Simulation summary

At the PET-OMAD-S (machine-learned potential) level, NbMoO4 in I-4m2 shows an elastic constant C44 of 18.70 GPa, a Poisson's ratio (Hill) of 0.332, a longitudinal sound velocity v_l (polycrystalline) of 6.975 km s⁻¹, a transverse acoustic velocity v_T in polycrystalline form of 3.501 km s⁻¹ and a Debye temperature from elastic constants of 522.0 K.
According to vdW-DF-C09, La2Y3Bi4Sb in Imm2 (remark: doubtful: it includes the strain energy of another functional's geometry) has an E_f of -1.0 eV/atom.
At the HSE06 hybrid DFT level, the (001) Pb2SeTe surface in P4/nmm (12.6 Å thin film) shows a calculated lowest direct band-gap energy E_dir of 1.092 eV. Measurements on bulk PbSe0.5Te0.5 (alloy, Fm-3m) find a band gap of 0.3 eV (300 K, optical gap).
According to HSEsol, the (10-10) Y4Zn3Al surface in R-3m (7.2 Å thin film) (remark: doubtful: it includes the strain energy of another functional's geometry) has a surface energy σ of 1.4 J/m2.